formula & space group & case & theory & remark & result & lab value \\
\hline
MnCo4Ga3 & Pmmm & - & PBEsol & - & density of states within about 0.4 eV of the Fermi level 0.621 states/eV per atom; spin polarisation near the Fermi level 31.23 %; largest spin moment on one atom 2.923 μB & - \\
Heusler LiNi2Ge & Fm-3m & - & HSE06 & - & density of states within about 0.4 eV of the Fermi level 0.451 states/eV per atom & - \\
B1 ThC & - & - & HISS & - & density of states within about 0.4 eV of the Fermi level 0.184 states/eV per atom & - \\
WCu4 & #6 & - & r2SCAN & - & density of states within about 0.4 eV of the Fermi level 0.568 states/eV per atom & - \\
Ca2AgCu4As3 & #115 & - & r2SCAN & - & density of states within about 0.4 eV of the Fermi level 0.274 states/eV per atom & - \\
WRu4Al3 & I4/mmm & Ga substituting for Al (site 1 of 2), 1 in 12 & r2SCAN+SOC & - & density of states within about 0.4 eV of the Fermi level 0.342 states/eV per atom & - \\
CaPd4Al6 & #187 & - & BEEF-vdW & - & density of states within about 0.4 eV of the Fermi level 0.350 states/eV per atom & - \\
Zr6BI12 & #148 & Nb_Zr, 1 out of 12 & r2SCAN & doubtful: the average over energy may be far from the value at the Fermi level itself, and can even change the other way & density of states within about 0.4 eV of the Fermi level 0.223 states/eV per atom & - \\
Sc3PtAu2In3 & P31m & Cu substituting for Au, 1 in 6 & PBEsol & - & density of states within about 0.4 eV of the Fermi level 0.484 states/eV per atom & - \\
cubic BaFeO3 & - & - & r2SCAN & - & density of states within about 0.4 eV of the Fermi level 0.160 states/eV per atom; spin polarisation near the Fermi level 36.33 %; largest spin moment on one atom 3.405 μB & - \\
La5P4Sb & #12 & neutral V_P (site 1 of 2), 30 atoms per supercell & BLYP & - & density of states within about 0.4 eV of the Fermi level 0.319 states/eV per atom & - \\
ThCr2Si2-type LaCo2P2 & - & - & r2SCAN+rVV10 & - & density of states within about 0.4 eV of the Fermi level 0.634 states/eV per atom; largest spin moment on one atom 0.572 μB & ordered moment = 0.44 μB (for Co, by neutron diffraction, on a polycrystal) \\